Computed values

PtAg8 (I4/mmm, tetragonal) by LDA+SOC => D(E) averaged from about 0.2 eV below to about 0.2 eV above E_F 0.271 states/eV per atom
CaPtSn (P4/nmm, tetragonal) by PBEsol (remark: without LO-TO splitting) => highest Γ-point phonon frequency 197 cm⁻¹
BrCl (Cmcm), -0.5% biaxial strain in the (100) plane by r²SCAN+D3(BJ) (remark: doubtful: it relaxed to a cell whose proportions differ from the given one's by over 8%) => energy relative to the unstrained structure 0.161 meV per atom, avg. in-plane stress (+ = tension) -0.176 GPa
HgSc2SeTe3 (P1) by PET-OMat-S (machine-learned potential) => lowest q = 0 optical phonon frequency ν_opt (minus sign if imaginary) 25.06 cm⁻¹
ZnRhF6 (R-3, rhombohedral), (0001) biaxial strain, ε = +1.6% by r²SCAN => magnetic moment 0.1 μB per atom
SrHgIn2Ge (I4mm, tetragonal), (110) biaxial strain, ε = -0.8% by PET-MAD-S 1.6 (machine-learned potential) => lowest q = 0 optical phonon frequency ν_opt (minus sign if imaginary) 30.76 cm⁻¹
scandium monotelluride (ScTe) (P6_3/mmc, hexagonal), (0001) biaxial strain, ε = +1.6% by r²SCAN => cell length a 4.197 Å, lattice parameter c 13.53 Å, theoretical density 5.553 g cm⁻³, mean nearest-neighbour distance 2.933 Å, shortest Te–neighbor distance in the first coordination shell 2.910 Å, distance from Te to its farthest first-shell neighbor 3.001 Å [experiment: unstrained ScTe (P63/mmc): a = 4.097, c = 13.602 Å (293 K, diffraction); unstrained ScTe (hexagonal, P63/mmc): density 5.65 g/cm³ (298 K)]
Na2MoF5 (P4/mmm, tetragonal) by r²SCAN (remark: not the ground state) => magnetic moment 0.4 μB per atom
CsAgSiC (Ama2, orthorhombic) by r²SCAN+D3(BJ) (remark: doubtful: it relaxed to a cell whose proportions differ from the given one's by over 8%) => electron band mass 0.41 m_e
PbSnSSe (R3m, rhombohedral) by r²SCAN => cell volume per atom 27 A^3/atom
SnZrCl6 (R-3), on the lattice of SnZrBr6 by r²SCAN => lowest q = 0 optical phonon frequency ν_opt (minus sign if imaginary) -59.48 cm⁻¹
NaCl-type calcium monotelluride, (001) biaxial strain, ε = -1.2% by PET-OMat-S (machine-learned potential) => isotropic average of the lattice thermal conductivity tensor at 300 K 9.595 W/m·K, lattice thermal conductivity κ_⊥ (normal to c) at 300 K 10.29 W/m·K, c-axis lattice thermal conductivity at 300 K 8.195 W/m·K, directionally averaged lattice thermal conductivity at 300 K without isotope scattering 9.969 W/m·K
TaPO5 (P4/nmm, tetragonal) by PBEsol => mean high-frequency relative permittivity 4.057, orientationally averaged refractive index in the long-wavelength limit 2.014, birefringence (n_e − n_o) 0.063
LaTiCu2Ga (I-4m2, tetragonal), in the unit cell of LaTiIr2Ga by HISS => theoretical E_g 0.0 eV
magnesium monoxide (MgO) (P6_3mc, hexagonal) by r²SCAN+SOC => cell volume per atom 12 A^3/atom [experiment: MgO (Fm-3m): volume 9.34 Å³/atom (diffraction)]
PdNiCuAl (I-4m2, tetragonal) by HSE12 => D(E) averaged from about 0.2 eV below to about 0.2 eV above E_F 0.185 states/eV per atom, mean Fermi velocity ⟨v_F⟩ 12.28 10⁵ m/s